{"formula": "CaFe2Si2", "sg": "I4/mmm", "case": "at 2 GPa", "xc": "PBEsol", "atomic volume [Å³/atom]": 14.7}
{"formula": "ordered Ta0.5Nb0.5N", "sg": "Imm2, orthorhombic", "case": "-1% biaxial strain in the (001) plane", "xc": "HSE06@PBE", "calculated E_gap [eV]": 0.80}
{"formula": "La2LuAlO6", "sg": "I4/m", "xc": "PBEsol", "remark": "doubtful", "hole effective mass m_h* harmonically averaged over directions [m_0]": 1.215}
{"formula": "TaP", "sg": "Fm-3m", "xc": "HSE06", "DOS near E_F (about ±0.2 eV) [states/eV per atom]": 0.556, "average v_F [10⁵ m/s]": 8.985, "E − E(I41md) [meV per atom]": 621.9}
{"formula": "Hg3 S2 Se2 Zn1", "sg": "Cmm2, orthorhombic", "case": "-1% uniaxial strain along [100]", "xc": "mBEEF", "atomic volume [Å³/atom]": 25.9}
{"formula": "Ir1 Sn1 Te4", "sg": "C2/m, monoclinic", "case": "P2/m order with 0% unlike pairs", "xc": "r²SCAN", "remark": "doubtful: the average over energy may be far from the value at the Fermi level itself, and can even change the other way", "DOS near E_F (about ±0.4 eV) [states/eV per atom]": 0.464}
{"formula": "Fe2 Mn3 Ni1 Pt2", "sg": "Pmm2, orthorhombic", "case": "+3% biaxial strain in the (001) plane, other dimensions held", "xc": "PBEsol", "net magnetization [μB/atom]": 1.78}
{"formula": "Al3Se2", "sg": "R-3m", "xc": "MS2", "atomic volume [Å³/atom]": 19.4}
{"formula": "Al2 Co3 Cu1", "sg": "P4/mmm, tetragonal", "xc": "MACE-MPA-0 (machine-learned potential)", "c44 [GPa]": 137.3, "Poisson's ratio ν_H in the Hill approximation": 0.281, "speed of sound (longitudinal, polycrystalline) [km s⁻¹]": 6.604, "polycrystalline shear wave velocity [km s⁻¹]": 3.648, "Debye temperature from elastic constants [K]": 534.9}
{"formula": "Ga2 Mn1", "sg": "I4/mmm, tetragonal", "xc": "PBEsol", "calculated density [g/cm³]": 8.173, "average nearest-neighbor distance [Å]": 2.536, "a-axis lattice constant [Å]": 3.070, "c-axis lattice parameter [Å]": 8.379, "mean bond length between the Ga site and its 10 nearest neighbours [Å]": 2.636}
{"formula": "Cl3 Co1", "sg": "R-3, rhombohedral", "xc": "rev-vdW-DF2", "a-axis lattice constant [Å]": 5.726, "calculated density [g/cm³]": 3.464, "average nearest-neighbor distance [Å]": 2.239}
{"formula": "HfSnS4", "sg": "C2/m", "case": "+3% biaxial strain in the (100) plane", "xc": "rev-vdW-DF2", "DOS near E_F (about ±0.2 eV) [states/eV per atom]": 0.138, "E_strain [meV per atom]": 16.30, "mean biaxial stress (tension positive) [GPa]": 3.743}
{"formula": "Hg4 S5 Sn1", "sg": "R-3m, rhombohedral", "case": "on the lattice of Pb4SnS5", "xc": "r²SCAN", "DOS near E_F (about ±0.2 eV) [states/eV per atom]": 0.349}
{"formula": "Be2Hf", "sg": "P6/mmm", "case": "+0.75% uniaxial strain along [11-20]", "xc": "HSE06", "calculated E_gap [eV]": 0.00}
{"formula": "B1 C3 Hf4", "sg": "Pm-3m, cubic", "xc": "LDA (VWN)", "DOS near E_F (about ±0.2 eV) [states/eV per atom]": 0.267}
{"formula": "Mg3Sn2S2Te3", "sg": "R3m", "xc": "HSE06", "atomic volume [Å³/atom]": 25.2}
{"formula": "CoCu3Al4", "sg": "P4/mmm", "xc": "vdW-DF-cx", "net magnetization [μB/atom]": 0.03}
{"formula": "Co5 Pd2 Pt3", "sg": "P3m1, trigonal", "case": "on the lattice of Fe3Co5Pd2", "xc": "r²SCAN", "net magnetization [μB/atom]": 1.14}
{"formula": "Pb3Cl4Br2", "sg": "P-3m1", "xc": "LDA (VWN)", "remark": "doubtful", "hole effective mass m_h* harmonically averaged over directions [m_0]": 2.166}
{"formula": "ordered Ge1.5Si1.5N4", "sg": "R3, rhombohedral", "case": "-1.5% uniaxial strain along [0001]", "xc": "LDA", "hole effective mass m_h* harmonically averaged over directions [m_0]": 1.300}
{"formula": "Hf2Ni3CuGa2", "sg": "P3m1", "case": "+1.5% uniaxial strain along [0001], other dimensions held", "xc": "r²SCAN", "DOS near E_F (about ±0.2 eV) [states/eV per atom]": 0.374, "E_strain [meV per atom]": 2.771, "longitudinal stress in uniaxial tension (+) or compression (−) [GPa]": 4.123}
{"formula": "hexagonal SrNiO3", "sg": "P63/mmc", "case": "at 9 GPa", "xc": "PBEsol", "remark": "doubtful: two programs disagree under PBEsol", "R at 589 nm [%]": 41.10, "refractive index n (λ = 589 nm)": 3.924, "optical extinction coefficient at a wavelength of 589 nm": 1.550, "optical extinction coefficient at a wavelength of 193 nm": 1.113}
{"formula": "monoclinic benzene (C6H6)", "case": "at 3 GPa", "xc": "HSE06+D3", "atomic volume [Å³/atom]": 7.9, "measured": "C6H6 (P21/c) at ambient pressure: volume 8.31 Å³/atom (120 K, diffraction)"}
{"formula": "Fe2 N1 S3", "sg": "C2/m, monoclinic", "case": "C2/m order with 50% unlike pairs", "xc": "BEEF-vdW", "remark": "doubtful: it includes the strain energy of another functional's geometry", "heat of formation [eV per atom]": -0.12}
{"formula": "Al1 B1 P2", "sg": "R3m, rhombohedral", "case": "on the lattice of AlBAs2", "xc": "r²SCAN", "c33 [GPa]": 190.2, "c44 [GPa]": 59.11, "Poisson's ratio ν_H in the Hill approximation": 0.130, "speed of sound (longitudinal, polycrystalline) [km s⁻¹]": 7.959, "polycrystalline shear wave velocity [km s⁻¹]": 5.192, "Debye temperature from elastic constants [K]": 644.0}
{"formula": "K1 S1 Sc1 Se1", "sg": "R3m, rhombohedral", "xc": "PBEsol", "G_Hill [GPa]": 30.56, "VRH Young's modulus [GPa]": 75.74, "c11 [GPa]": 94.06, "c12 [GPa]": 26.31, "c13 [GPa]": 27.15}
{"formula": "Fe1 O6 Pb2 Zn1", "sg": "R3, rhombohedral", "case": "+3% uniaxial strain along [0001], other dimensions held", "xc": "PBEsol", "DOS near E_F (about ±0.2 eV) [states/eV per atom]": 0.262, "spin polarisation of the electronic states near the Fermi level [%]": -25.47, "maximum local spin moment [μ_B]": 3.638, "E_strain [meV per atom]": 5.476, "longitudinal stress in uniaxial tension (+) or compression (−) [GPa]": 5.095}
{"formula": "MoCo2Al", "sg": "Fm-3m", "xc": "EAM (force field)", "bulk modulus B_0 [GPa]": 137}
{"formula": "Ni5 Pt6 Si1", "sg": "Cmmm, orthorhombic", "xc": "EV93", "net magnetization [μB/atom]": 0.39}
{"formula": "Ge1 N8 Si2 Zr3", "sg": "Cm, monoclinic", "case": "at 10 GPa", "xc": "GW (G₀W₀@PBEsol)", "calculated minimum direct band gap [eV]": 1.251}
{"formula": "Al2 P2 Sr1", "sg": "P6_3/mmc, hexagonal", "xc": "MACE-MPA-0 (machine-learned potential)", "c44 [GPa]": 45.17, "Poisson's ratio ν_H in the Hill approximation": 0.242, "speed of sound (longitudinal, polycrystalline) [km s⁻¹]": 6.540, "polycrystalline shear wave velocity [km s⁻¹]": 3.813, "Debye temperature from elastic constants [K]": 444.0}
{"formula": "Ru1 Sc4", "sg": "R-3m, rhombohedral", "xc": "LDA", "DOS near E_F (about ±0.2 eV) [states/eV per atom]": 1.171}